* orthorhombic SnS (010) surface in Pnma, #62, 8.1 Å film: HSE06@PBE electron affinity 3.82 eV; vs experimental value: SnS (Pnma): electron affinity = 3.65 eV (single crystal, 300 K, XPS and IPES)
* cubic BeCoNiGe (110) surface in F-43m, #216, 7.7 Å film: GGA-PBE (remark: doubtful: it includes the strain energy of another functional's geometry) surface energy 1.26 J/m2
* rhombohedral GaAlO3 (11-20) surface in R3c, #161, 7.3 Å film: PBE+D3(BJ) calculated band gap 2.27 eV; vs experimental value: GaAlO3 (alloy, R-3c): band gap = 6.45 eV (film, XPS energy-loss onset)
* Nb, (001) surface slab, about 12 Å thick: GGA-PBE density of states within about 0.2 eV of the Fermi level 1.321 states/eV per atom
* Hf2ZrSn3Se12, two-dimensional (2D) nanosheet: GGA-PBEsol work function 5.91 eV
* ThCr2Si2-type YIr2Si2 (100) surface, 12.0 Å film: GGA-PBE (remark: doubtful: it includes the strain energy of another functional's geometry) surface energy 2.05 J/m2
* zinc blende InAs (110) surface, 10.9 Å film: DFT-LDA ionization energy 4.96 eV; vs experimental value: ionisation energy = 5.37 eV (single crystal, (110) face, 1x1 surface)
* Li2TaSbO6 in R3, Mo substituting for Ta, 1 in 4: r²SCAN lattice constant a 5.121 Å, lattice constant c 13.67 Å, mean distance from the doped site to its 6 nearest neighbours 1.969 Å, change in volume per atom -0.344 %
* TiMoSe2Te2 in P-6m2, neutral Ti vacancy, 24-atom cell, from the pure elements: rev-vdW-DF2 defect formation energy 2.12 eV
* trigonal Hf2CN in P-3m1, #164, Ti-on-Hf substitution, 1 in 18: r²SCAN density of states within about 0.4 eV of the Fermi level 0.276 states/eV per atom
* NiAs-type NiTe (10-10) surface in P6_3/mmc, #194, 13.8 Å film: revPBE (remark: doubtful: it includes the strain energy of another functional's geometry) surface energy 0.26 J/m2
* orthorhombic Ni2GeSi in Pmn2_1, #31: PET-OMat-S (machine-learned potential) volume 12.9 Å³/atom
* monoclinic TiGe2O6 in C2, #5: GGA-PBE volume 16.1 Å³/atom
* SnSi4C5 in P3m1, B substituting for Si (site 3 of 4), 1 in 12: MACE-MPA-0 (machine-learned potential) substitution energy 1.82 eV
* orthorhombic VNbS4 in Cmmm, #65: DFT-LDA calculated band gap 0.00 eV
* hexagonal CdTe (11-20) surface, 11.6 Å film: PBEsol+D3(BJ) electron affinity 3.67 eV; vs experimental value: CdTe (zinc blende, F-43m): electron affinity = 4.28 eV (300 K)
* monoclinic ZrO2 in C2/m, #12, Y-on-Zr substitution (site 2 of 2), 25% Y: mBJ net spin moment of the cell 1 μB, largest spin moment on one atom 0.740 μB
* trigonal In2CS (11-20) surface in P3m1, #156, 3.8 Å film: PET-MAD-S 1.6+D3(BJ) (machine-learned potential) surface energy 0.80 J/m2
* monoclinic Mg4CdZnO6 in P2/m, #10, neutral vacancy on the O sublattice (site 2 of 4), 24-atom cell, from the pure elements: r²SCAN defect formation energy 4.77 eV
* orthorhombic RuSeTe in Pmn2_1, #31: PET-OMAD-S (machine-learned potential) volume 20.3 Å³/atom
* rock salt TiN, neutral vacancy on the Ti sublattice, 32-atom cell: PW91 density of states within about 0.4 eV of the Fermi level 0.413 states/eV per atom
* trigonal TaWS4 in P-3m1, #164, Nb-on-Ta substitution, 1 in 6: PBE+D3(BJ) lattice constant a 3.228 Å, lattice constant c 24.07 Å, mean distance from the doped site to its 6 nearest neighbours 2.451 Å, change in volume per atom -0.163 %
* Mo2TeS3, two-dimensional (2D) nanosheet: SCAN ionization energy 5.57 eV
* Mg4ZnO5 in R-3m, neutral O vacancy (site 3 of 3), 40-atom cell, from the pure elements: GGA-PBEsol defect formation energy 5.35 eV